Calculated properties

* orthorhombic CsPbBr₃: r2SCAN+rVV10 density 4.92 g/cm³, energy above competing phases 14 meV/atom, cohesive energy 3.14 eV/atom [lab value: density = 4.87 g/cm³ (orthorhombic, 300 K)]
* SrO2 [Pnma]: r2SCAN+rVV10 volume 14.9 Å³ per atom [lab value: SrO2 (I4/mmm): volume = 13.76 Å³/atom (diffraction)]
* ordered LiBaSr₀.₅Ca₀.₅SiN₃ [C2/c, monoclinic]: r²SCAN density 4.47 g/cm³, energy above competing phases 29 meV/atom, cohesive energy 4.61 eV/atom
* Na2Co5O10 [P-1], (001) surface: r2SCAN+U+rVV10 ionization potential 3.51 eV